Computed values

Within LDA, cobalt disilicide (I4/mcm, no. 140) (at 4.5 GPa) is found to have a near-Fermi-level density of states (DOS, window half-width ≈ 0.2 eV) of 0.334 states/eV per atom. Ni3Pd (Pm-3m) (on the lattice of Ni3Fe) was studied in LAK, where its near-Fermi-level density of states (DOS, window half-width ≈ 0.2 eV) equals 1.127 states/eV per atom, its mean magnitude of the group velocity on the Fermi surface equals 3.080 10⁵ m/s, its spin polarisation of the electronic states near the Fermi level equals -76.15 % and its highest spin magnetic moment among all atomic sites equals 0.917 μB. Within PBEsol+SOC, ZrIr₂ (Cmmm, no. 65) is found to have a near-Fermi-level density of states (DOS, window half-width ≈ 0.2 eV) of 0.643 states/eV per atom. Within LDA, tetragonal SrCuO₂ (+1.6% biaxial strain in the (001) plane) is found to have a near-Fermi-level density of states (DOS, window half-width ≈ 0.2 eV) of 0.180 states/eV per atom, a mean magnitude of the group velocity on the Fermi surface of 6.704 10⁵ m/s, a strain energy of 7.785 meV atom⁻¹ and a direction-averaged in-plane stress σ_ip (positive for tension) of 6.095 GPa. Pt₃Ag (P4/mmm, no. 123) was studied in HSE06, where its near-Fermi-level density of states (DOS, window half-width ≈ 0.2 eV) equals 0.936 states/eV per atom and its mean magnitude of the group velocity on the Fermi surface equals 4.426 10⁵ m/s. Ti₂Cr (Cmcm, no. 63) was studied in HSE06, where its near-Fermi-level density of states (DOS, window half-width ≈ 0.2 eV) equals 0.864 states/eV per atom. Experiment gives Cr2Se3 (R-3) an ordered moment of 2.6 μB (for Cr, 6.5 K, quoted from the magnetic structure study of Adachi et al.). chromium(III) selenide (R3̄c, no. 167) was studied in AM05, where its near-Fermi-level density of states (DOS, window half-width ≈ 0.2 eV) equals 0.148 states/eV per atom, its spin polarisation of the electronic states near the Fermi level equals 99.31 % and its highest spin magnetic moment among all atomic sites equals 3.063 μB. Within r2SCAN, La₂Pt₄ZnAg₃ (C222, no. 21) (+2% biaxial strain in the (100) plane, other dimensions held) is found to have a near-Fermi-level density of states (DOS, window half-width ≈ 0.2 eV) of 0.330 states/eV per atom, a strain energy of 12.48 meV atom⁻¹ and a direction-averaged in-plane stress σ_ip (positive for tension) of 4.599 GPa. hexagonal zirconium monoxide (+0.8% uniaxial strain along [1-100]) was studied in HSE06, where its near-Fermi-level density of states (DOS, window half-width ≈ 0.2 eV) equals 0.019 states/eV per atom, its strain energy equals 0.811 meV atom⁻¹ and its longitudinal stress in uniaxial tension (+) or compression (−) equals 2.564 GPa. CaY3Pt4Mg2 (C2) was studied in r2SCAN+SOC, where its near-Fermi-level density of states (DOS, window half-width ≈ 0.2 eV) equals 0.568 states/eV per atom. B2 ruthenium aluminide was studied in PBEsol, where its near-Fermi-level density of states (DOS, window half-width ≈ 0.2 eV) equals 0.773 states/eV per atom and its mean magnitude of the group velocity on the Fermi surface equals 5.698 10⁵ m/s. SnPb₅Si₂ (Amm2, no. 38) was studied in vdW-DF2, where its near-Fermi-level density of states (DOS, window half-width ≈ 0.2 eV) equals 0.369 states/eV per atom. Within r2SCAN, TiPdAu (I4mm, no. 107) is found to have a near-Fermi-level density of states (DOS, window half-width ≈ 0.2 eV) of 0.461 states/eV per atom and a mean magnitude of the group velocity on the Fermi surface of 4.081 10⁵ m/s. Within LDA, Pd₇In (Fm3̄m, no. 225) (remark: doubtful) is found to have a near-Fermi-level density of states (DOS, window half-width ≈ 0.2 eV) of 1.314 states/eV per atom. TiV₄W (F4̄3m, no. 216) was studied in optB88-vdW, where its near-Fermi-level density of states (DOS, window half-width ≈ 0.2 eV) equals 1.557 states/eV per atom. FeSi-type PtAl was studied in optB88-vdW, where its near-Fermi-level density of states (DOS, window half-width ≈ 0.2 eV) equals 0.223 states/eV per atom. Pd2Au3In3 (P-62m) was studied in SCAN, where its near-Fermi-level density of states (DOS, window half-width ≈ 0.2 eV) equals 0.233 states/eV per atom. Within HISS, Ti6AgGa (P-6m2) (remark: doubtful: the run may have ended in a false, metastable or unconverged electronic or spin state) is found to have a near-Fermi-level density of states (DOS, window half-width ≈ 0.2 eV) of 0.845 states/eV per atom. Within HSE06, ScPtGa (P6₃/mmc, no. 194) is found to have a near-Fermi-level density of states (DOS, window half-width ≈ 0.2 eV) of 0.294 states/eV per atom, a G_Hill of 56.71 GPa, a Young's modulus (Voigt–Reuss–Hill average) of 148.9 GPa, an elastic constant C11 of 279.1 GPa, an elastic constant C12 of 141.2 GPa and an elastic constant C13 of 73.37 GPa. Within HSE06, lead dioxide (C2/m, no. 12) (at 12 GPa) is found to have a near-Fermi-level density of states (DOS, window half-width ≈ 0.2 eV) of 0.102 states/eV per atom. Ti₃TaSi₂ (Cmmm, no. 65) was studied in LDA, where its near-Fermi-level density of states (DOS, window half-width ≈ 0.2 eV) equals 0.814 states/eV per atom. Au2Bi2O2SSe (P4mm) (on the lattice of Ag2Bi2O2SSe) was studied in rev-vdW-DF2, where its near-Fermi-level density of states (DOS, window half-width ≈ 0.2 eV) equals 0.083 states/eV per atom. Within PBEsol, RuNi₂Si₃ (P4/mmm, no. 123) (on the lattice of RuNi2Ga3) is found to have a near-Fermi-level density of states (DOS, window half-width ≈ 0.2 eV) of 0.305 states/eV per atom. Sc₆Ga₂N (Fm3̄m, no. 225) (+1% biaxial strain in the (001) plane) was studied in HSE06, where its near-Fermi-level density of states (DOS, window half-width ≈ 0.2 eV) equals 0.783 states/eV per atom. ZnY3N (Pm-3m) (on the lattice of MgY3N) was studied in LDA, where its near-Fermi-level density of states (DOS, window half-width ≈ 0.2 eV) equals 0.903 states/eV per atom. Within LDA, ZrTi₂AlB (P4/mmm, no. 123) is found to have a near-Fermi-level density of states (DOS, window half-width ≈ 0.2 eV) of 0.624 states/eV per atom. CuAl (Pnma, no. 62) (on the lattice of AuAl) was studied in r2SCAN, where its near-Fermi-level density of states (DOS, window half-width ≈ 0.2 eV) equals 0.292 states/eV per atom. Within rev-vdW-DF2, InAl₃N₃Sb (P3m1, no. 156) is found to have a near-Fermi-level density of states (DOS, window half-width ≈ 0.2 eV) of 0.133 states/eV per atom. IrAl₃ (P3̄m1, no. 164) was studied in vdW-DF-cx, where its near-Fermi-level density of states (DOS, window half-width ≈ 0.2 eV) equals 0.412 states/eV per atom. SrCa₃Cu (Pm3̄m, no. 221) (on the lattice of SrCa3Pt) was studied in LDA (remark: doubtful), where its near-Fermi-level density of states (DOS, window half-width ≈ 0.2 eV) equals 1.077 states/eV per atom. Within r2SCAN+SOC, WTi₂C₃ (Cm, no. 8) (on the lattice of WMo2C3) is found to have a near-Fermi-level density of states (DOS, window half-width ≈ 0.2 eV) of 0.513 states/eV per atom. Ga2Al2AsN3 (P3m1) was studied in r2SCAN, where its near-Fermi-level density of states (DOS, window half-width ≈ 0.2 eV) equals 0.144 states/eV per atom.